Within revTPSS, C2N3Ti5 [I4/mmm] (+1% biaxial strain in the (110) plane, other dimensions held) is found to have a density of states within about 0.2 eV of the Fermi level of 0.336 states/eV per atom.
Within LDA, AgTi [P4/nmm] is found to have a density of states at the Fermi level of 0.581 states/eV per atom and a mean Fermi velocity of 3.943 10⁵ m/s.
In the lab, unstrained CsCl (Pm-3m) shows a band gap of 8.3 eV. α-CsCl [Pm-3m] (-0.75% biaxial strain in the (111) plane) was studied in GW (G₀W₀@PBE), where its calculated smallest direct gap equals 7.950 eV.
Within PBE, AgF4Sc [P4/mmm] (at 16 GPa) is found to have a calculated band gap of 2.1 eV.
ordered Ta0.5Nb0.5VN2 [Pmm2] (+1% biaxial strain in the (001) plane) was studied in PBEsol, where its volume equals 10 Å³ per atom.
Within optB86b-vdW, Cu9Pt2Ti [P4/mmm] (on the lattice of Pt2NiCu9) is found to have a density of states within about 0.4 eV of the Fermi level of 0.594 states/eV per atom.
Ge2Mn3Ru3 [Amm2] (on the lattice of Mn3Co3Ge2) was studied in vdW-DF-cx, where its density of states within about 0.2 eV of the Fermi level equals 1.021 states/eV per atom, its spin polarisation near the Fermi level equals 17.82 % and its largest spin moment on one atom equals 1.936 μB.
Within PET-OMat-S (machine-learned potential), SiPb [I-4m2] is found to have a volume of 25 Å³ per atom.
Within PBEsol, ordered Zr0.5Ti0.5O2 [P-4m2] (remark: doubtful) is found to have a mean electron effective mass of 0.99 electron masses.
hexagonal GaN (+1.2% biaxial strain in the (11-20) plane) was studied in PBEsol (remark: doubtful), where its mean in-plane stress, positive in tension equals 4.733 GPa.
alpha′-NaO5V2 (started as Pmn21) was studied in PBE (remark: doubtful: it includes the strain energy of another functional's geometry), where its energy relative to the Cmcm structure equals -19.32 meV/atom.
Within PBE, an atomically thin sheet of MoTe2 (+1.6% uniaxial strain in its plane, at right angles to a shortest lattice vector) is found to have a lowest optical phonon at the zone centre (negative if imaginary) of 113.5 cm⁻¹.
Within MACE-MPA-0 (machine-learned potential), ordered HgSe0.5Te0.5 [P-4m2] (-1.5% uniaxial strain along [001]) is found to have an energy relative to the unstrained cell of 0.469 meV/atom and a uniaxial stress, positive in tension of -0.286 GPa.
WTaSe3Te [P3m1] was studied in LDA, where its volume equals 21 Å³ per atom.
Within PBEsol, AsNbSe4 [Cmmm] is found to have a formation energy of -0.2 eV per atom.
As measured, Fe (Im-3m) has a C12 of 140 GPa (α, 298 K), a C44 of 112 GPa (bcc, single crystal, 298 K), an ordered moment of 2.18 μB (for Fe, spin moment, 3d plus 4s, neutron diffraction), a Poisson's ratio of 0.293 (293 K), a longitudinal speed of sound of 5800 m/s (bcc) and a transverse speed of sound of 3.24 km/s (α, 298 K). Within LDA, bcc Fe [Im-3m] is found to have an elastic constant C12 of 205.8 GPa, an elastic constant C44 of 151.6 GPa, a largest spin moment on one atom of 2.038 μB, a Poisson's ratio (Hill average) of 0.303, a longitudinal speed of sound in a polycrystal of 6.847 km/s and a transverse speed of sound in a polycrystal of 3.638 km/s.